DD-RSH-CAM gives In4SeS3 (P1) a calculated electronic band gap of 1.93 eV.
GGA-PBEsol gives a lead-on-aluminum substitution (PbAl) in Ni4Al (C2/m) (1/6 substitution) a ΔE_sub of 2.55 eV.
DSH predicts that a rhenium-on-lithium substitution (ReLi) (site 1 of 2) in hexagonal lithium peroxide (P6_3/mmc) (1/16 substitution) (remark: doubtful) has a calculated largest spacing between adjacent energy levels near the Fermi level of 4.016 eV. Measurements on undoped LiO (P63/mmc) find an optical gap of 3.0 eV (powder, 295 K, UV/Vis diffuse reflectance).
r²SCAN gives an ultrathin sheet of HfSSe (C2/m) (N = 2 layers) a hole effective mass m_h* harmonically averaged over directions of 0.213 m_e.
r²SCAN+rVV10 predicts that a neutral Te interstitial in Nb2W2STe7 (P3m1) (36-atom cell) (remark: doubtful: the cell, or its vacuum, may be too small for this result) has a displacement d_max of the most displaced host atom of 2.139 Å.
r²SCAN gives SrO2 (strontium peroxide) (Pnma) a ΔH_f of -2.08 eV atom⁻¹. When SrO2 (tetragonal, I4/mmm) is measured, the formation enthalpy is -633.5 kJ/mol (298 K).
r²SCAN gives a germanium-on-gallium substitution (GeGa) (next to 3 As and 1 P) in Ga2AlPAs2 (C2) (1/12 substitution) (remark: doubtful) a ΔE_sub of 1.73 eV.
PBEsol+DMFT gives FeRhPd (P4/nmm) a highest long-lived on-site d-electron moment in the paramagnetic (PM) phase of 2.577 Bohr magnetons and a largest instantaneous d-shell magnetic moment of 2.825 Bohr magnetons.
GW (G0W0@r²SCAN) predicts that an ultrathin sheet of HgTeCl (P-1) (N = 2 layers) has a calculated lowest direct bandgap of 2.316 eV.
HSE gives a (11-20)-oriented slab of CaCu2Al (t ≈ 10 Å, outermost Al atoms replaced with Si) an average DOS within approximately ±0.2 eV of the Fermi level of 0.305 states/eV per atom.
GGA-PBEsol gives a neutral Pt-on-Cu antisite (site 2 of 3) in PtCu6 (R-3m) (28-atom cell) an average DOS within approximately ±0.4 eV of the Fermi level of 0.325 states/eV per atom.
HSE gives the (100) surface of Cs2UO4 (cesium uranate) (I4/mmm) (slab thickness = 4.4 Å) a calculated electronic band gap of 3.65 eV.